## Na<sub>2</sub>In<sub>4</sub>ICl<sub>5</sub> in #12
DFT (PBEsol) results
electron effective mass m*: 0.40 m₀

## TiCu<sub>5</sub>Sb in #123
hybrid DFT (HSE06) results
D(E) averaged from about 0.2 eV below to about 0.2 eV above E<sub>F</sub>: 0.559 states/eV per atom

## TiNb<sub>2</sub>Mo in #216
DFT (r2SCAN) results
mass density: 8.095 g/cm^3
average nearest-neighbor distance ⟨d<sub>NN</sub>⟩: 2.800 Å
a-axis length: 6.467 Å
average nearest-neighbor distance at the 8-coordinate Nb site: 2.800 Å

## MgZn<sub>2</sub>S<sub>3</sub> in #119, [001], [110] shear strain component = +2.25%
PBEsol on HSE06 bands+SOC results
remark: doubtful
isotropic average of the electron mobility at T = 300 K: 338.6 cm²/Vs
p-type carrier mobility at 300 K (orientational average): 34.79 cm²/Vs

## Ta<sub>6</sub>As<sub>5</sub>P in #189
DFT (r2SCAN) results
remark: without LO-TO splitting
highest-frequency Γ mode without LO–TO splitting: 354 cm-1

## post-perovskite magnesium metasilicate, uniaxial strain ε = +1% along [010]
DFT (PBEsol) results
remark: without LO-TO splitting
highest-frequency Γ mode without LO–TO splitting: 802 cm-1
measured: unstrained MgSiO3 (R-3): highest zone-centre phonon 802 cm⁻¹ (powder, 293 K, Raman spectroscopy)

## CuPt<sub>4</sub>Al<sub>5</sub> in #83
DFT (PBEsol) results
softest optical mode frequency at q = 0 (negative if unstable): 56.56 cm-1

## Pt<sub>7</sub>Sb in #225
PET-OMat-S (machine-learned potential) results
formation energy per atom: -0.12 eV atom⁻¹

## w-boron nitride, [11-20], [1-100] shear strain component = +1.5%
hybrid DFT (HSE06) results
calculated energy gap: 6.46 eV
measured: unstrained BN (phase not stated): band gap 6.4 eV (300 K, indirect)

## ordered Mg<sub>0.75</sub>Cd<sub>1.25</sub>C in #215
hybrid DFT (HSE06) results
remark: doubtful: the cell and its end members may not have kept one structure
alloy formation enthalpy from the Fm-3m parent compounds Mg<sub>2</sub>C and Cd<sub>2</sub>C: -20.10 meV/atom

## Cu<sub>2</sub>GeS<sub>2</sub>Te in #44, uniaxial strain ε = +1% along [010]
DFT (PBEsol) results
remark: doubtful: the gap is so narrow that the bands may be crossed or inverted
calculated E<sub>g</sub>^dir: 0.138 eV

## VTiCN in #160, under 2.5 GPa
GFN1-xTB (tight binding) results
softest optical mode frequency at q = 0 (negative if unstable): 188.8 cm-1

## Tl<sub>2</sub>SnTe in #122
DFT (r2SCAN) results
mass density: 6.923 g/cm^3
average nearest-neighbor distance ⟨d<sub>NN</sub>⟩: 2.903 Å
a-axis length: 6.742 Å
lattice parameter c: 13.83 Å
average nearest-neighbor distance at the 4-coordinate Tl site: 2.947 Å

## ordered Zn<sub>0.5</sub>Hg<sub>0.5</sub>Te in #156
DFT (PBEsol) results
formation energy per atom: -0.25 eV atom⁻¹

## MgY<sub>2</sub>Rh<sub>2</sub> in #71, under 6 GPa
DFT (PBEsol) results
remark: without LO-TO splitting
highest-frequency Γ mode without LO–TO splitting: 354 cm-1

## titanium aluminide in #51
PET-OMAD-S (machine-learned potential) results
remark: without LO-TO splitting
highest-frequency Γ mode without LO–TO splitting: 429 cm-1